First-principles data

Calculations on NaAcPo₂ (#166) with optPBE-vdW yield a m_h* (harmonic average over directions) of 0.746 mₑ.

With GGA-PBEsol, we obtain for the (010) surface of YbPtGe (Pnma) (4.4 Å film) a DOS near E_F (about ±0.2 eV) of 2.836 states/eV per atom.

With HSE, we obtain for the (010) surface of BaBi₂O₆ (#70) (4.0 Å film) an electron affinity χ of 4.76 eV.

Calculations on the (001) surface of scheelite-type RbO₄I (12.9 Å film) with HSE (remark: doubtful: two programs disagree under PBEsol) yield a calculated direct gap E_g,dir of 4.788 eV.

With HSE, we obtain for Be2Sn2P3As (C2) a calculated largest energy gap near the Fermi level of 1.475 eV and a calculated energy gap between occupied and unoccupied states of 1.475 eV.

Calculations on the (110) surface of Ti3WNi2 (P4/mmm) (8.7 Å film) with EAM (force field) yield a surface energy σ of 1.75 J/m2.

With PET-OMat-S (machine-learned potential), we obtain for La₈Bi₂SbAs₃Te₂ (#2) an aggregate shear-wave velocity V_S of 2.100 km/s and a Debye temperature from elastic wave velocities of 216.5 K.

With GGA-PBEsol, we obtain for RhCoAl2 (Fm-3m) a volume per atom of 12.3 Å^3/atom.

Calculations on the neutral Nᵢ defect in VCr₂AlB₄ (#47) (32-atom cell) with DFT-LDA yield a DOS near E_F (about ±0.4 eV) of 0.363 states/eV per atom.

Calculations on Y₂Fe₃Al (#166) with r²SCAN yield a DOS near E_F (about ±0.4 eV) of 1.053 states/eV per atom, a spin polarization around the Fermi energy of -46.43 % and a maximum local spin moment of 2.559 μB.

Calculations on Y₂Cu₈AlGa₃ (#115) with DFT-LDA yield a DOS near E_F (about ±0.4 eV) of 0.337 states/eV per atom.

With r2SCAN+D4, we obtain for the Cd_Zn defect in ZnBF₅ (#15) (1 in 4) a calculated largest energy gap near the Fermi level of 5.742 eV and a calculated energy gap between occupied and unoccupied states of 5.742 eV.

With EAM (force field), we obtain for the (100) surface of CoPt₂Ni (#139) (7.5 Å film) a surface energy σ of 2.51 J/m2.

Calculations on the neutral Mgᵢ defect in Mg₂Ag₅Cu (#55) (32-atom cell) with GGA-PBEsol yield a DOS near E_F (about ±0.4 eV) of 0.273 states/eV per atom.

With HSE, we obtain for Ba₅SrTa₂N₆ (#38) a formation energy from the elements of -0.87 eV atom⁻¹.

With rVV10, we obtain for a neutral O vacancy (site 5 of 5) in AgSe2O5 (P-1) (32-atom cell) an average outward breathing displacement of the defect's nearest neighbours of -0.287 angstrom and a largest atomic shift in the host crystal of 0.336 angstrom.

Calculations on a (100) film of ScNi2B2C (about 8 Å thick (on the ordered crystal's own axes), with Cu for the outermost Ni) with GGA-PBEsol yield a DOS near E_F (about ±0.2 eV) of 0.567 states/eV per atom, a spin polarization around the Fermi energy of 11.04 % and a maximum local spin moment of 0.106 μB.

Calculations on the neutral V_Zr defect in Zr₂PtNi₃Si₄ (#115) (40-atom cell, from the pure elements) with HSE (remark: doubtful: it includes the strain energy of another functional's geometry) yield an E_form of 4.19 eV.

With GGA-PBEsol, we obtain for the As_O defect (site 2 of 3) in alpha-anhydrous zinc sulfate (3.12% As) a calculated largest energy gap near the Fermi level of 1.369 eV and a calculated energy gap between occupied and unoccupied states of 1.002 eV.

Measurements on undoped Cs2P2MnSe6 (P21/c) find a band gap of 2.19 eV (powder, 295 K, diffuse reflectance). With CAM-B3LYP, we obtain for the As_Se defect (site 2 of 3) in Cs₂P₂MnSe₆ (#14) (8.33% As) a calculated largest energy gap near the Fermi level of 3.865 eV, a calculated energy gap between occupied and unoccupied states of 3.865 eV, a net magnetic moment of the simulation cell (spin only) of 9 μB and a maximum local spin moment of 4.506 μB.

With PET-OMat-S (machine-learned potential), we obtain for the Ru_Ti defect in rock-salt titanium monocarbide (1 in 16) a substitution energy E_sub of 2.96 eV.

Calculations on SrCaNi4Sn2 (P-6m2) with SevenNet-0 (machine-learned potential) yield a C44 of 17.46 GPa and a Hill-averaged Poisson ratio of 0.299.

Calculations on a neutral H interstitial in Ta2NbWS8 (P-6m2) (36-atom cell) with r2SCAN+D3(BJ) yield a DOS near E_F (about ±0.4 eV) of 0.415 states/eV per atom.

Calculations on the neutral Xeᵢ defect in Cu₂HfSSe₂ (#2) (24-atom cell, from the pure elements) with HSE yield an E_form of 6.57 eV.

Calculations on the (100) surface of TaW4Mo4 (I4/mmm) (18.9 Å film) with HSE12s yield a work function of 4.11 eV.

With GGA-PBEsol, we obtain for TaW2 (C2/m) a formation energy from the elements of -0.09 eV atom⁻¹.

With SevenNet-l3i5 (machine-learned potential), we obtain for Ag₃AuAl₄O₈ (#44) an arithmetic mean of the Voigt and Reuss shear moduli of 56.58 GPa, a Young's modulus (Voigt–Reuss–Hill average) of 151.6 GPa, a frequency of the highest optical mode at Γ in the computed cell of 677.0 cm⁻¹, a mixing enthalpy with respect to P63/mmc AgAlO₂ and P63/mmc AuAlO₂ of -5.960 meV per atom, a Hill-averaged Poisson ratio of 0.340 and a longitudinal sound velocity v_l (polycrystalline) of 5.830 km/s.

With HISS, we obtain for the Ru_Ta defect (site 2 of 2) in Bi₄Ta₂O₁₁ (#2) (1 in 4) a calculated largest energy gap near the Fermi level of 2.780 eV, a calculated energy gap between occupied and unoccupied states of 2.780 eV, a net magnetic moment of the simulation cell (spin only) of 3 μB and a maximum local spin moment of 1.850 μB.

With HSE, we obtain for the neutral V_S defect (site 4 of 7) in a sheet of Hf₄S₇Se (36-atom cell) a calculated largest energy gap near the Fermi level of 1.801 eV and a calculated energy gap between occupied and unoccupied states of 0.000 eV.

Calculations on the neutral V_U defect in UPdSn (#194) (36-atom cell, from the pure elements) with MACE-MPA-0 (machine-learned potential) yield an E_form of 1.36 eV.

Calculations on the (110) surface of MgY₂Sc (#123) (5.0 Å film) with r²SCAN yield a surface energy σ of 0.97 J/m2.

Calculations on the neutral V_Nb defect in Nb₂Co₃Cu (#166) (24-atom cell, from the pure elements) with OFR2 (remark: doubtful: it includes the strain energy of another functional's geometry) yield an E_form of 2.24 eV.